Calculated properties

| crystal | symmetry | system | method | V/N [A^3/atom] | experiment |
|---|---|---|---|---|---|
| Ba4InNbO8 | C2/m, monoclinic | - | MACE-MPA-0 (machine-learned potential) | 17 | - |
| P2Se3Y4 | P-6m2, hexagonal | - | PBE | 27 | - |
| trigonal Te | P3121 | - | r2SCAN | 36 | volume 33.94 Å³/atom (diffraction) |
| MnCu2In | Fm-3m | - | r2SCAN | 15 | volume 15.02 Å³/atom (diffraction) |
| InAl2P3 | P3m1 | - | LDA | 22 | - |
| As2Mg4O9 | P-3c1, trigonal | P-3c1 ordering, 50% unlike pairs | PBE | 10 | - |
| In4SSe2Te | P3m1, trigonal | P3m1 ordering, 12% unlike pairs | PBE+D4 | 30 | - |
| Ge7Sn | Cm, monoclinic | under 2 GPa pressure | GFN1-xTB (tight binding) | 24 | - |
| Cu2Ga2S3Se | C2, monoclinic | - | PET-MAD-S 1.6+D3(BJ) (machine-learned potential) | 19 | - |
| GeSi5 | I-4m2, tetragonal | under 4 GPa pressure | GFN1-xTB (tight binding) | 21 | - |
| Zn3S2Se | Cm | -2.4% uniaxial strain along [100] | r2SCAN | 20 | - |
| Br3Li6N | Fm-3m, cubic | under 8 GPa pressure | PBEsol | 14 | Br3Li6N (Fm-3m) at ambient pressure: volume 17.59 Å³/atom (diffraction) |